LiLu2CuTe4 [No. 11]
functional: r²SCAN+rVV10
V/N: 27 A^3/atom

Ta2HSe4 [No. 160]
functional: r2SCAN
V/N: 20 A^3/atom

PdCl4 (palladium(IV) chloride) [No. 65]
functional: r²SCAN+rVV10
V/N: 22 A^3/atom

KUO2(BO3) [No. 1]
functional: r²SCAN+rVV10
V/N: 15 A^3/atom

NaInTi2O6 [Pmn21]
functional: r2SCAN
V/N: 11 A^3/atom

Pd3Cd2Se2 [R-3m]
functional: r²SCAN+rVV10
V/N: 19 A^3/atom

K2PbSnO3 [No. 4]
functional: r2SCAN
V/N: 22 A^3/atom

PdPt2S6 [No. 164]
functional: r²SCAN+rVV10
V/N: 18 A^3/atom

NiAs-type platinum monobismuthide
functional: r²SCAN+rVV10
V/N: 23 A^3/atom
expt.: volume 22.13 Å³/atom (diffraction)

Mg2AsI [No. 166]
functional: r²SCAN+rVV10
V/N: 25 A^3/atom

Hf2ON2 [No. 73]
functional: r2SCAN
V/N: 13 A^3/atom

Ba2PtTe [No. 225]
functional: r2SCAN
V/N: 33 A^3/atom

NbGeSb [No. 129]
functional: r2SCAN
V/N: 19 A^3/atom

Y2Ir2C [No. 47]
functional: r²SCAN+rVV10
V/N: 18 A^3/atom

AuZn2 [No. 63]
functional: r2SCAN
V/N: 15 A^3/atom

PtNbNBr4 [No. 5]
functional: r²SCAN+rVV10
V/N: 26 A^3/atom

Na4CaP2 [No. 166]
functional: r²SCAN+rVV10
V/N: 22 A^3/atom

Ba2InO3Br [No. 129]
functional: r2SCAN
V/N: 20 A^3/atom

AgBr4 [No. 166]
functional: vdW-DF3-opt2
V/N: 30 A^3/atom

ScHfRu2 [Fm-3m]
functional: r2SCAN
V/N: 16 A^3/atom

ZrIrBe [No. 62]
functional: r2SCAN
V/N: 15 A^3/atom

Zr(BO3)F [No. 51]
functional: HSE06
V/N: 14 A^3/atom

PtO2 (platinic oxide) [No. 58]
functional: r2SCAN
V/N: 12 A^3/atom

Pt2Si [Fm-3m]
functional: r2SCAN
V/N: 15 A^3/atom
expt.: Pt2Si (I4/mmm): volume 15.49 Å³/atom (diffraction)